W3PtS5Se3 [P3m1]; r²SCAN+D3(BJ); volume 19.1 Å³/atom
Pb2Ru2O5 [P4/mmm]; DFT-PBE; volume 14.0 Å³/atom
MgZn2S3 [P3m1]; MACE-MPA-0 (machine-learned potential); volume 21.2 Å³/atom
Y4Sb2O [I4/mmm]; MACE-MPA-0 (machine-learned potential); volume 24.4 Å³/atom
InScO3 [Cm]; DFT-PBEsol; volume 12.6 Å³/atom
WVSe4 [Cmmm]; DFT-PBE; volume 21.3 Å³/atom
MgCu2 [Fd-3m]; DFT-PBEsol; volume 13.9 Å³/atom; vs experiment: volume = 14.42 Å³/atom (diffraction)
Ge5C3 [Amm2], at 5 GPa; GFN1-xTB (tight binding); volume 15.2 Å³/atom
Mg2Cd2SSeTe2 [Pmm2], +1% biaxial strain in the (001) plane; PET-OMat-S (machine-learned potential); volume 30.8 Å³/atom
ScTaMgAs [Pmmn]; DFT-PBEsol; volume 20.2 Å³/atom
Pb2HfTiO6 [Pmm2], +1% biaxial strain in the (100) plane; SevenNet-0+D3(BJ) (machine-learned potential); volume 13.8 Å³/atom
AgCu2Al [F-43m]; EAM (force field); volume 14.6 Å³/atom
cubic barium metatitanate [Pm-3m], -0.75% biaxial strain in the (110) plane; DFT-PBEsol; volume 12.5 Å³/atom; vs experiment: unstrained BaTiO3 (Pm-3m): volume = 12.86 Å³/atom (diffraction)
TiMoSe4 [P-6m2], +1% uniaxial strain along [0001]; GFN1-xTB (tight binding) (remark: doubtful: it relaxed to a cell whose proportions differ from the given one's by over 8%); volume 20.0 Å³/atom
strontium zirconium trioxide [Cmcm]; rigid-ion Morse (force field); volume 14.1 Å³/atom; vs experiment: SrZrO3 (Pnma): volume = 13.79 Å³/atom (diffraction)
ordered Ni2Ge0.5Si0.5 [C2/m]; DFT-PBEsol; volume 12.6 Å³/atom